Computed values

When UGeTe (I4/mmm) is calculated with HSE06 hybrid DFT, the theoretical energy band gap is 0.00 eV.

We ran r2SCAN+U on BaAc3Fe4O12 (Amm2) and found that its theoretical energy band gap is 0.00 eV.

When AgZn2AlTe4 (I-42m) is calculated with GW (G0W0 from r2SCAN), the theoretical energy band gap is 2.33 eV.

We ran r2SCAN meta-GGA on Ni2IrZn3 (P-3m1) and found that its theoretical energy band gap is 0.00 eV.

When Li2MgSbH (P4/mmm) is calculated with HSE06 hybrid DFT, the theoretical energy band gap is 0.00 eV.

When Sr6NiAg (P-31c) is calculated with r2SCAN meta-GGA, the theoretical energy band gap is 0.00 eV.

When beta-HfMo2O8 is calculated with GW (G0W0 from r2SCAN), the theoretical energy band gap is 4.84 eV.

We ran HSE06 hybrid DFT on Sr4V2O9 (P-3c1) and found that its theoretical energy band gap is 3.51 eV.

We ran r2SCAN meta-GGA on ScIrPtGa (Pmmm) and found that its theoretical energy band gap is 0.00 eV.

We ran HSE06 hybrid DFT on K4NaMg3F12 (Im-3m) and found that its theoretical energy band gap is 0.00 eV.

We ran HSE06 hybrid DFT on Na4PdGeO6 (C2) and found that its theoretical energy band gap is 3.32 eV.

We ran HSE06 hybrid DFT on FeSeO4 (Pmn21) and found that its theoretical energy band gap is 2.77 eV.

When Ba3SrTc2N6 (P-3m1) is calculated with HSE06 hybrid DFT, the theoretical energy band gap is 2.52 eV.

We ran HSE06 hybrid DFT on B2F4 (P2_1/c) and found that its theoretical energy band gap is 6.52 eV.

We ran HSE06 hybrid DFT on CoVO4 (C2/m) and found that its theoretical energy band gap is 3.27 eV.

We ran GW (G0W0 from r2SCAN) on GaO (Immm) and found that its theoretical energy band gap is 3.70 eV.

We ran HSE06 hybrid DFT on Na3NdTb2S6 (C2/m) (remark: 4f levels left out) and found that its theoretical energy band gap is 3.14 eV.

When CsAgPuSeS2 (P2_1/m) is calculated with HSE06 hybrid DFT, the theoretical energy band gap is 0.53 eV.

We ran r2SCAN meta-GGA on Ti2Ni3Al (P4/mmm) and found that its theoretical energy band gap is 0.00 eV.

When SrZnGaAl2 (I4mm) is calculated with r2SCAN meta-GGA, the theoretical energy band gap is 0.00 eV.

When Cd2NpI8 (C2/m) is calculated with r2SCAN+rVV10, the theoretical energy band gap is 0.73 eV.

We ran HSE06 hybrid DFT on NiPt5 (C2/m) and found that its theoretical energy band gap is 0.00 eV.

When NiSnS (P213) is calculated with HSE06 hybrid DFT, the theoretical energy band gap is 0.13 eV.

We ran HSE06 hybrid DFT on LiOsO3 (R-3c) and found that its theoretical energy band gap is 1.66 eV.

When marcasite-type RuAs2 is calculated with HSE06 hybrid DFT, the theoretical energy band gap is 0.95 eV. Experimentally, RuAs2 (Pnnm) has a band gap of 0.69 eV (powder, temperature-dependent resistivity).

We ran r2SCAN meta-GGA on Pd5Ag2Sb (I4/mmm) and found that its theoretical energy band gap is 0.00 eV.

We ran HSE06 hybrid DFT on Pb3(IO3)2Cl4 (C2/c) and found that its theoretical energy band gap is 4.39 eV.

When Mn2SnF6 (P-31m) is calculated with r2SCAN+U, the theoretical energy band gap is 3.51 eV.

We ran HSE06 hybrid DFT on K2CeNb5O15 (P4/mbm) and found that its theoretical energy band gap is 1.97 eV.

We ran HSE06 hybrid DFT on NaPaBr6 (C2/m) and found that its theoretical energy band gap is 3.43 eV.

When K3PmHo2S6 (C2/m) is calculated with HSE06 hybrid DFT (remark: 4f levels left out), the theoretical energy band gap is 3.19 eV.

We ran r2SCAN meta-GGA on Y2NiPt3Ga2 (P3m1) and found that its theoretical energy band gap is 0.00 eV.